In₃Ru (space group #136), +1.5% [001] uniaxial strain
functional: GGA-PBEsol
remark: doubtful: the gap is so narrow that the bands may be inverted
effective mass of electrons: 0.63 m0

AlBe (space group #187), external pressure of 8 GPa
functional: LDA
atomic volume: 11.5 Å3/atom

ZrTiNb2N4 (space group R3m), +2% biaxial strain in the (0001) plane
functional: optB86b-vdW
calculated band gap: 0.00 eV

W3TiSi8 (space group Immm)
functional: PET-OMat-S (machine-learned potential)
softest optical mode frequency at q = 0 (negative if unstable): 142.2 cm-1

CSi₃ (space group #143)
functional: GFN1-xTB (tight binding)
atomic volume: 15.9 Å3/atom

PbSO3 (space group P21/m), +2% uniaxial strain along [001]
functional: GGA-PBEsol
lattice parameter a: 4.469 angstrom
b: 5.303 angstrom
lattice parameter c: 6.429 angstrom
mass density: 6.533 g cm⁻³
average nearest-neighbor distance ⟨dNN⟩: 1.748 angstrom
shortest S nearest-neighbour distance: 1.539 angstrom
experiment: PbSO3 (P21/m): a = 4.505, b = 5.333, c = 6.405 Å (X-ray diffraction, on the paper's own axes); unstrained PbSO3 (scotlandite, monoclinic, P21/m): density = 6.44 g/cm³ (calculated from X-ray cell)

WVSi₄ (space group #22)
functional: LDA
D(E) averaged from about 0.2 eV below to about 0.2 eV above EF: 0.506 states/eV per atom

Ta₃NbGe₄ (space group #47), at the lattice parameters of NbTa₃Si₄
functional: GGA-PBE
D(E) averaged from about 0.2 eV below to about 0.2 eV above EF: 0.421 states/eV per atom

Ga₂BP₃ (space group #44), external pressure of 5 GPa
functional: GGA-PBEsol
effective mass of electrons: 0.32 m0

SnMgO2 (space group P4mm)
functional: rev-vdW-DF2
atomic volume: 17.6 Å3/atom

Si₇C₄Ge₃ (space group #8)
functional: GGA-PBE
D(E) averaged from about 0.4 eV below to about 0.4 eV above EF: 0.124 states/eV per atom

Ni₃PtSi₄ (space group #36), uniaxial ε_[010] = +1.6%, ε⊥ = 0
functional: GFN1-xTB (tight binding)
remark: doubtful: it relaxed to a cell whose proportions differ from the given one's by over 8%
strain energy Es: 1.808 meV per atom
uniaxial normal stress (compression negative): 2.005 GPa

AuMnC2O6 (space group R-3)
functional: LDA
lattice parameter a: 4.743 angstrom
lattice parameter c: 15.72 angstrom
mass density: 6.051 g cm⁻³
average nearest-neighbor distance ⟨dNN⟩: 1.469 angstrom
shortest O nearest-neighbour distance: 1.289 angstrom
maximum distance from O to its first-shell neighbors: 1.289 angstrom

AlInPAs (space group #160)
functional: PET-OMAD-S (machine-learned potential)
atomic volume: 24.1 Å3/atom

Ge₂Si₉C (space group #156)
functional: PET-MAD-S 1.6 (machine-learned potential)
softest optical mode frequency at q = 0 (negative if unstable): 62.83 cm-1

RhCuAl2 (space group P4/mmm)
functional: SevenNet-0 (machine-learned potential)
remark: doubtful: it relaxed to a cell whose proportions differ from the given one's by over 8%
formation energy from the elements: -0.68 eV/atom

MoCoAl10 (space group R-3)
functional: GGA-PBEsol
D(E) averaged from about 0.4 eV below to about 0.4 eV above EF: 0.484 states/eV per atom

Pb2AlNbO6 (space group Pmm2), -1.5% biaxial strain in the (001) plane
functional: LDA
maximum distance from Al to its first-shell neighbors: 2.060 angstrom
strain along the (001) plane normal: 1.488 %

AlGa₂InO₆ (space group #146), -1.5% equibiaxial strain in (0001)
functional: HSE06@PBE
calculated band gap: 4.51 eV

CdSn₃S₄ (space group #12)
functional: rev-vdW-DF2
atomic volume: 23.9 Å3/atom

Mo2C (space group Pbcn), at 2.5 GPa
functional: CHGNet 0.3.0 (machine-learned potential)
remark: without LO-TO splitting
highest phonon wavenumber at q = 0 (without LO–TO splitting): 538 cm-1

cubic AlAs, +3% [001] uniaxial strain
functional: PET-MAD-S 1.6 (machine-learned potential)
atomic volume: 23.2 Å3/atom
experiment: unstrained AlAs (F-43m): volume = 22.67 Å³/atom (diffraction)

Ga₂B₃P₅ (space group #44), +2.4% [001] uniaxial strain
functional: GGA-PBEsol
atomic volume: 14.8 Å3/atom

GeAs2S2Te2 (space group Cm), at 2 GPa
functional: PET-OMat-S (machine-learned potential)
atomic volume: 25.4 Å3/atom

2H-WSe₂ (space group #194), -1% equibiaxial strain in (0001)
functional: LDA
atomic volume: 19.2 Å3/atom
experiment: unstrained WSe2 (P63/mmc): volume = 20.15 Å³/atom (diffraction)

AuCs₂F₄ (space group #139)
functional: GGA-PBEsol
formation energy from the elements: -1.95 eV/atom

PbGeSTe (space group #160)
functional: r²SCAN
atomic volume: 27.8 Å3/atom

HfSn₂GeN₄ (space group #8), applied [100]–[010] shear of +2.4%
functional: PET-OMat-S (machine-learned potential)
strain energy Es: 1.129 meV per atom
shear stress component: 0.955 GPa

PdTi₂ZrSi₄ (space group #6)
functional: PET-OMat-S (machine-learned potential)
remark: without LO-TO splitting
highest phonon wavenumber at q = 0 (without LO–TO splitting): 423 cm-1

Ga₃In₃N₄Sb₂ (space group #8), -3% equibiaxial strain in (100)
functional: GGA-PBEsol
lattice parameter a: 13.02 angstrom
b: 3.366 angstrom
lattice parameter c: 9.937 angstrom
mass density: 6.887 g cm⁻³
average nearest-neighbor distance ⟨dNN⟩: 2.119 angstrom
shortest In nearest-neighbour distance: 2.132 angstrom

SbB2N3 (space group Amm2)
functional: rev-vdW-DF2
mass density: 4.795 g cm⁻³
average nearest-neighbor distance ⟨dNN⟩: 1.558 angstrom
lattice parameter a: 5.401 angstrom
b: 2.670 angstrom
lattice parameter c: 17.81 angstrom
⟨dNN⟩ (Sb site, 3-fold coordination): 2.354 angstrom

BiSbTe₃ (space group #11)
functional: PET-OMAD-S+D3(BJ) (machine-learned potential)
atomic volume: 30.6 Å3/atom